DFT results

Formula & Space group & Case & measured & Method & Remark & Result \\
\hline
ScGe2SbS5 & #156 & two-dimensional structure, thickness 1 layer & - & HSE06 hybrid DFT & doubtful & IP 6.6 eV \\
CdPdO2(110) & #53 & 7.0 Å thick film & - & r2SCAN meta-GGA & doubtful: it includes the strain energy of another functional's geometry & surface energy σ 1.1 J m⁻² \\
InGaP2 & #156 & neutral V_Ga center (site 2 of 3), 36-atom supercell, referenced to the pure elements & - & MACE-MPA-0+D3(BJ) (machine-learned potential) & - & formation energy E_f 3.2 eV \\
Al2O3 & R3m & - & Al2O3 (α, R-3c): band gap 8.8 eV (direct) & HSE06 hybrid DFT & - & theoretical bandgap 5.9 eV \\
Ag (metallic silver) & #12 & - & - & revTPSS & - & density of electronic states g(E) within roughly 0.4 eV on either side of the Fermi level 0.274 states/eV per atom \\
Al2NP(11-20) & #156 & 5.2 Å thick film & - & DFT (PBEsol) & - & surface energy σ 0.8 J m⁻² \\
Zr2CN & #166 & Cl_N center, substituted fraction x = 1/7 & - & DFT (PBEsol) & - & substitution energy 2.9 eV \\
BaAl2Si2 & #62 & - & volume 23.16 Å³/atom (298 K, diffraction) & PET-OMAD-S (machine-learned potential) & - & average volume per atom 23 A^3/atom \\